Calculated properties

crystal	symmetry	case	theory	remark	result	measured
Ni₃Ru₅	Pmm2, orthorhombic	-	PET-OMat-S (machine-learned potential)	without LO-TO splitting	highest optical phonon frequency at Γ 262 cm-1	-
cubic perovskite YAlO3	Pm-3m	-	DFT (PBEsol)	without LO-TO splitting	highest optical phonon frequency at Γ 797 cm-1	-
Hg₂SeTe	R3m, rhombohedral	-	Stillinger-Weber (force field)	without LO-TO splitting	highest optical phonon frequency at Γ 206 cm-1	-
MnPS₃	C2/m, monoclinic	+2.25% axial strain along [010] at fixed cross-section	r2SCAN+rVV10	-	max. atomic spin moment ms 4.391 Bohr magnetons; energy difference ΔE with respect to the unstrained lattice 3.306 meV per atom; tension-positive uniaxial stress 2.312 GPa	unstrained MnPS3 (C2/m): ordered moment = 4.43 μB (for Mn, by neutron diffraction)
Zn₃HgS₄	P3m1, trigonal	-	PBEsol+D3(BJ)	-	calculated Eg (direct) 0.912 eV	-
SnCdS₃	R-3, rhombohedral	-	PBE+D3	-	calculated Eg (direct) 0.709 eV	-
AlGa3P4	P-43m	-2.4% biaxial strain in the (001) plane	PET-MAD-S 1.6 (machine-learned potential)	-	energy difference ΔE with respect to the unstrained lattice 9.847 meV per atom; half-trace of the in-plane stress tensor (compression negative) -3.320 GPa	-
Mg₂GeSiO₆	Cc, monoclinic	-	HSE06@PBE	-	calculated band gap 5.54 eV	-
Bi2Sb2SeTe5	-	sheet	DFT (PBEsol)	-	unit cell dimension a 4.241 angstrom; unit cell dimension b 7.356 angstrom; avg. NN distance rNN 3.000 angstrom; out-of-plane distance between the outermost atoms 7.460 angstrom; minimum distance from Se to its nearest neighbors 3.032 angstrom; longest Se bond length in the first coordination shell 3.096 angstrom	-
Cs₂O	R-3m, rhombohedral	uniaxial [1-100] strain of +1.5%	HSE06@PBE	-	calculated Eg (direct) 2.316 eV	unstrained Cs2O (R-3m): smallest direct gap = 2.2 eV (powder, 4.2 K, optical absorption)
Ti₃NbSi₃Ge	Pm, monoclinic	uniaxial [100] strain of -1%	DFT (PBEsol)	-	longest Ti bond length in the first coordination shell 3.003 angstrom; avg. transverse strain εT 0.250 %	-
AlCoO₃	R-3, rhombohedral	under an applied pressure of 9 GPa	DFT (PBE)	-	average electron effective mass 1.79 m0	-
Pd₆LuNaO₈	Pm-3, cubic	-	DFT (PBEsol)	-	atomic volume 11.6 Å3/atom	-
FeCo	P-6m2, hexagonal	(0001) in-plane biaxial strain of -1%	SevenNet-l3i5 (machine-learned potential)	-	atomic volume 10.9 Å3/atom	unstrained FeCo (Pm-3m): volume = 11.66 Å³/atom (diffraction)
CoCl2	P-3m1	-	HSEsol	-	calculated band gap 3.79 eV	CoCl2 (R-3m): optical gap = 3.35 eV (single crystal, charge-transfer absorption edge)
cubic zinc blende AlN	-	in the unit cell of GaN	DFT (PBE)	-	avg. NN distance rNN 1.970 angstrom; ⟨d⟩ from the Al site to its 4 NNs 1.970 angstrom	-